First-principles data

FeAl intermetallic (space group Pm-3m) / EAM (force field) / volume 13.5 Å³/atom [experimental value: volume = 12.32 Å³/atom (diffraction)]
nickel silicide (NiSi) (space group Pmmn) / r2SCAN / volume 11.3 Å³/atom [experimental value: NiSi (Pnma): volume = 12.09 Å³/atom (diffraction)]
barium zirconium tin oxide (Ba2ZrSnO6) (space group P4/mmm) / SevenNet-0 (machine-learned potential) / volume 15.0 Å³/atom
lead calcium tin oxide (PbCaSn2O6) (space group P4/mmm) / r2SCAN+rVV10 / volume 13.1 Å³/atom
CsCl-type AlNi, at 4.5 gigapascals / MACE-MPA-0 (machine-learned potential) / volume 11.7 Å³/atom [experimental value: AlNi (Pm-3m) at ambient pressure: volume = 11.96 Å³/atom (diffraction)]
CrCo2Ge (space group Fm-3m), at 8 GPa / CHGNet 0.3.0 (machine-learned potential) / volume 11.4 Å³/atom
stishovite (SiO2) / LDA / volume 7.7 Å³/atom [experimental value: volume = 7.79 Å³/atom (diffraction)]
lead zinc sulfide (PbZnS2) (space group R-3m) / PBEsol / volume 20.3 Å³/atom